DFT results

Within r2SCAN, ZnAl2O4 spinel (space group Fd-3m) (+1% uniaxial strain along [110]) is found to have a calculated band gap of 4.7 eV.

Ga$_{2}$Al$_{4}$P$_{5}$As (space group Cm) was studied in GFN1-xTB (tight binding), where its K$_{0}$ equals 66 GPa.

Within r2SCAN, CrIn (space group Fd$\bar{3}$m) (remark: doubtful) is found to have a largest local magnetic moment (spin contribution) of 3.982 Bohr magnetons.

Within HSE06+D3, CTe2 (space group Pbcn) is found to have a distance from Te to its farthest first-shell neighbor of 1.896 Å.

Within HSE06, A15 Ta$_{3}$Au is found to have a cell volume per atom of 18 Å³ per atom. Measurements on Ta3Au (Pm-3n) find a volume of 17.78 Å³/atom (diffraction).

Within HSE12s, LaZrPd$_{6}$ (space group P4/mmm) is found to have a calculated band gap of 0.0 eV.

Within HSE06, ZrRuFeGe (space group F$\bar{4}$3m) is found to have a calculated smallest valence-to-conduction band gap at the same k-point of 1.442 eV and a median optical transition energy of 3.959 eV.

Li$_{4}$FeP$_{2}$ (space group Immm) was studied in PBEsol (remark: without LO-TO splitting), where its top zone-centre optical mode equals 455 cm⁻¹.